First-principles data

compound  space group  case  lab value  method  result
MgGa$_4$Al$_3$  P4/mmm, tetragonal  -  -  r2SCAN meta-GGA  E$_{form}$ 0.04 eV/atom
Mn2Co4GeSi  P4/mmm  -  -  r2SCAN meta-GGA  largest atom-resolved magnetic moment 3.21 μ_B; μ$_{0M}$ 1.30 T; modulus of the electron spin polarization P(E$_F$) 98 %; lowest energy among non-FM spin configurations, referenced to FM 166 meV per magnetic atom
Fe$_3$Sn  P6$_3$/mmc, hexagonal  -  ordered moment = 2.2 μB (for Fe, saturation magnetisation), saturation magnetisation = 1.48 T (300 K)  OFR2  largest atom-resolved magnetic moment 2.42 μ_B; μ$_{0M}$ 1.51 T; modulus of the electron spin polarization P(E$_F$) 8 %; lowest energy among non-FM spin configurations, referenced to FM 46 meV per magnetic atom
Ni$_2$Ir$_2$Cu  C2/m, monoclinic  -  -  r²SCAN+rVV10  imaginary part of the interband dielectric function averaged over 800–2500 nm 64.8; mean absorption cross section per unit volume of a small sphere in water at wavelengths from 700 to 1350 nm 2.7 μm² per μm³; mean absorption cross section per unit volume of a small sphere in water at wavelengths from 400 to 700 nm 9.1 μm² per μm³
Cs$_4$CdGa$_{12}$Bi$_6$P$_4$  I$\bar{4}$3m, cubic  -  -  r2SCAN meta-GGA  bulk modulus K 47 GPa
hexagonal MoP  -  -  volume = 14.35 Å³/atom (diffraction)  r²SCAN+D4  volume per atom 14.3 Å3/atom
PrNi2Pd2Al  Cmmm  -  -  r2SCAN meta-GGA  ħω_p (r²SCAN) 3.91 eV; 300 K resistivity of 8-nm-wide square nanowires calculated with the r²SCAN functional 26.3 uOhm cm; ρ$_{ph}$(77 K) from Ziman's formula with r2SCAN 2.36 uOhm cm; Drude relaxation time at 300 K (r2SCAN) 23.3 fs; r2SCAN phonon-limited TCR at 300 K 0.359 % per K; resistivity ratio of the least conductive to the most conductive direction at the r2SCAN level 1.82
MgZnBr$_4$  P2$_1$/c, monoclinic  -  -  r2SCAN meta-GGA  modulus of elasticity in shear 10 GPa; Young's modulus 25 GPa
KPd$_2$Te$_2$  I4/mmm, tetragonal  -  -  DFT (PBEsol)  net magnetic moment μ 0.00 Bohr magnetons per atom
Mn$_2$Fe$_3$Rh$_3$  P$\bar{4}$m2, tetragonal  -  -  r2SCAN meta-GGA  E$_{form}$ -0.22 eV/atom
NiV$_2$O$_6$ (20$\bar{3}$) surface  C2/m, monoclinic  -  -  r²SCAN+U  surface energy per unit area 0.65 J/m2
BaMg2P2  P-3m1  temperature: 300, grain: 50  -  Boltzmann equation in PET-MAD, on a structure that the potential relaxed and DFT didn't  relative coherence contribution to the lattice thermal conductivity at 300 K (BTE, machine-learned potential) 1.34 %; relative contribution of four-phonon processes to the scattering of heat-carrying modes at 300 K, from the Boltzmann transport equation with a machine-learned potential 4.5 %; mean free path above which phonons carry half of the heat at 300 K (Boltzmann transport, machine-learned potential) 53.2 nm; κ$_{lat}$ (a axis, 300 K, MLIP-BTE) 6.73 W/(m K); lattice thermal conductivity along the b axis at 300 K from the Boltzmann transport equation with a machine-learning potential 6.73 W/(m K); c-axis κ$_{lat}$ at 300 K from Boltzmann transport with a machine-learned force field 5.27 W/(m K)